Computed values

Crystal	Symmetry	Case	experimental value	Theory	Remark	Result
SnSrO3	Imma	-	-	GGA-PBE	-	longest O–X distance (X = first-shell neighbor) 2.093 Å
Ga3P2As	P3m1	under +3% shear between [11-20] and [0001]	-	GGA-PBEsol	-	electron band mass 0.18 m_0
Ti2SrCaO6	Amm2	under biaxial strain of -3% in the (001) plane	-	r2SCAN+D3(BJ)-ATM	-	mean atomic volume 11 A^3/atom
ScInN2	R-3m	-	-	GGA-PBE	-	harmonic mean of the directional hole effective masses 0.418 m_0
2H-WS2	-	-	band gap = 1.35 eV (2H)	rev-vdW-DF2	-	calculated bandgap energy 1.0 eV
InLiPCl	R3m	at 2 GPa	-	PBE+D3(BJ)	-	mean atomic volume 20 A^3/atom
anti-Ruddlesden-Popper Ca4Sb2O	I4/mmm	-0.8% biaxial strain in the (001) plane	unstrained Ca4Sb2O (I4/mmm): a = 4.677, c = 16.342 Å (diffraction)	GGA-PBEsol	-	cell length a 4.612 Å; lattice constant c 16.22 Å; D_calc 4.043 g/cm³; mean nearest-neighbor separation 2.658 Å; shortest Sb–neighbor distance in the first coordination shell 3.161 Å; longest Sb–X distance (X = first-shell neighbor) 3.288 Å
MoWGe2Si2	C2/m	under biaxial strain of -0.75% in the (010) plane	-	GGA-PBEsol	-	mean atomic volume 14 A^3/atom
RuFeTe4	P2/m	-	-	DFT-LDA	-	formation energy -0.3 eV/atom
TiSi	Cmmm	-	-	r2SCAN meta-GGA	-	DOS within ~0.2 eV of E_F 0.510 states/eV per atom
GaBNP	P-6m2	+2.4% biaxial strain in the (0001) plane	-	PBE+D4	-	E(ε) − E(0) 28.92 meV per atom; average in-plane stress (tensile positive) 12.45 GPa
Ni3CoFe4	I4/mmm	-	-	MEAM (force field)	-	bulk elastic modulus 192 GPa
MoWCr2S8	P3m1	-	-	r2SCAN+rVV10	doubtful: the gap is so narrow that the bands may be inverted	electron band mass 1.25 m_0
GeSi2O6	C2	+2% uniaxial deformation along [001]	-	HSE06@PBE	-	calculated bandgap energy 6.7 eV
BiSbTe3	P3m1	at 2 GPa	-	HSE06@PBE	-	calculated direct band gap 0.356 eV
AlTlS2	P63/mmc	-	-	r2SCAN meta-GGA	-	D_calc 5.920 g/cm³; mean nearest-neighbor separation 2.630 Å; cell length a 3.576 Å; lattice constant c 14.97 Å; ⟨d⟩ from the Al site to its 6 NNs 2.440 Å
Mg4GeSiO8	P3m1	under biaxial strain of +1.5% in the (0001) plane	-	DFT-LDA	-	mean atomic volume 11 A^3/atom
L12 Fe3Ga	Pm-3m	-0.75% biaxial strain in the (001) plane	unstrained Fe3Ga (Fm-3m): ordered moment = 1.5 μB (for Fe, 298 K, site A)	GGA-PBEsol	-	DOS within ~0.2 eV of E_F 0.522 states/eV per atom; mean Fermi speed 2.628 10⁵ m/s; near-E_F spin polarization -9.78 %; largest on-site spin moment 2.304 μB; E(ε) − E(0) 0.595 meV per atom; average in-plane stress (tensile positive) -0.986 GPa
ZrHfPbBaO6	Pmmm	-1% uniaxial deformation along [010]	-	MACE-MPA-0+D3(BJ) (machine-learned potential)	-	mean atomic volume 15 A^3/atom
SnZnSb2	I-42d	at 1 GPa	SnZnSb2 (chalcopyrite, I-42d) at ambient pressure: a = 6.273, c = 12.546 Å (298 K), density = 5.752 g/cm³ (X-ray)	r2SCAN meta-GGA	-	cell length a 6.270 Å; lattice constant c 12.58 Å; D_calc 5.741 g/cm³; mean nearest-neighbor separation 2.674 Å; shortest Zn–neighbor distance in the first coordination shell 2.626 Å; longest Zn–X distance (X = first-shell neighbor) 2.626 Å
Ge3SO6	P21/m	-	-	rev-vdW-DF2	-	harmonic mean of the directional hole effective masses 2.117 m_0
HgCdTe2	P3m1	-	-	GGA-PBE	-	mean atomic volume 37 A^3/atom
BiRuO3	R3c	-	-	GGA-PBEsol	-	DOS within ~0.2 eV of E_F 0.623 states/eV per atom
SrGe2	P-3m1	-	-	GGA-PBE	-	formation energy -0.5 eV/atom